First-principles data

| compound | space group | system | experiment | functional | remark | result |
|---|---|---|---|---|---|---|
| fluorite-type copper dialuminide | - | - | CuAl2 (I4/mcm): volume 14.96 Å³/atom (diffraction) | PET-OMAD-S (machine-learned potential) | - | volume 15.7 Å³/atom |
| HfZr3Ru2N6 | P-3m1 | - | - | MACE-MPA-0 (machine-learned potential) | - | volume 11.7 Å³/atom |
| ordered MoSSe0.5Te0.5 | No. 156 | - | - | DFT-PBE | doubtful: it includes the strain energy of another functional's geometry | formation energy -0.61 eV/atom |
| BiVO3 | R3m | - | - | MACE-MPA-0 (machine-learned potential) | - | lowest optical phonon at the zone centre (negative if imaginary) 97.95 cm⁻¹ |
| Li2EuSi6O14 | C2 | - | - | PBE+U | - | volume 11.6 Å³/atom |
| ordered PtNiGe0.5Si0.5 | No. 8 | - | - | SevenNet-l3i5 (machine-learned potential) | doubtful: it relaxed to a cell whose proportions differ from the given one's by over 8% | formation energy -0.47 eV/atom |
| Hf2WSiO8 | No. 119 | - | - | DFT (r2SCAN) | - | volume 11.7 Å³/atom |
| SrAl2SnO6 | I-42m | at 6 GPa | - | DFT (r2SCAN) | - | volume 10.0 Å³/atom |
| ordered W0.8Mo0.2N | No. 8 | at 4 GPa | - | revPBE | - | calculated band gap 0.00 eV |
| potassium tetrafluorocuprate(II) (K2CuF4) | No. 139 | - | volume 15.64 Å³/atom (diffraction) | SevenNet-0 (machine-learned potential) | not the ground state | volume 15.9 Å³/atom |
| PrBi2O4I | P4/mmm | at 4 GPa | PrBi2O4I (P4/mmm) at ambient pressure: a = 3.969, c = 9.619 Å (diffraction) | DFT-PBEsol | - | lattice constant a 3.927 Å; lattice constant c 9.077 Å; density 8.895 g/cm³; mean distance to the nearest neighbour 2.415 Å; shortest distance from Bi to its first shell of neighbours 2.242 Å; longest distance from Bi to its first shell of neighbours 2.242 Å |
| LaFeSe3 | No. 221 | on the lattice of LaFeS3 | - | DFT (LDA) | - | density of states within about 0.2 eV of the Fermi level 1.056 states/eV per atom; spin polarisation near the Fermi level -60.36 %; largest spin moment on one atom 1.303 μB |
| ordered PbZr0.5Ti0.5O3 | No. 25 | +3.6% biaxial strain in the (001) plane, other dimensions held | - | DFT-PBEsol | - | calculated band gap 2.23 eV |
| Cu2GaScO4 | No. 164 | - | - | MACE-MPA-0 (machine-learned potential) | - | shear modulus (Hill average) 45.52 GPa; Young's modulus (Hill average) 122.3 GPa; elastic constant C11 184.9 GPa; elastic constant C12 76.51 GPa; elastic constant C13 89.39 GPa; elastic constant C33 347.1 GPa |
| Rb2PbO3 | No. 63 | -0.8% uniaxial strain along [100] | - | PBE+D3 | - | calculated band gap 1.14 eV |
| AuTeI | P21/c | -3% biaxial strain in the (010) plane | - | revPBE+D3(BJ) | doubtful: it includes the strain energy of another functional's geometry | energy relative to the unstrained cell 0.026 meV/atom |
| AlCdInO4 | No. 160 | at 7.5 GPa | - | DFT (r2SCAN) | without LO-TO splitting | highest zone-center phonon frequency 730 cm-1 |
| Fe2CoPt | P4mm | - | - | DFT-PBEsol | - | net magnetic moment 1.86 μB/atom |
| Ti2SiO6 | No. 5 | - | - | DFT (r2SCAN) | doubtful | hole mass (harmonic mean over directions) 2.268 m_e |
| InBN2 | No. 156 | - | - | MACE-MPA-0 (machine-learned potential) | without LO-TO splitting | highest zone-center phonon frequency 1187 cm-1 |
| orthorhombic tridymite (silicon(IV) oxide) | No. 20 | +4.5% uniaxial strain along [010] | unstrained SiO2 (C2221): volume 15.08 Å³/atom (diffraction) | Tersoff (force field) | - | volume 15.7 Å³/atom |
| ordered InTe0.5Se0.5 | No. 160 | at 4 GPa | - | PBE+D3(BJ) | doubtful: the gap is so narrow that the bands may be inverted | hole mass (harmonic mean over directions) 0.246 m_e |
| HfBrCl | No. 129 | - | - | DFT-PBEsol | - | density of states within about 0.2 eV of the Fermi level 1.199 states/eV per atom |
| Ta3Hf4VSi8 | No. 25 | - | - | DFT-PBE | - | volume 16.7 Å³/atom |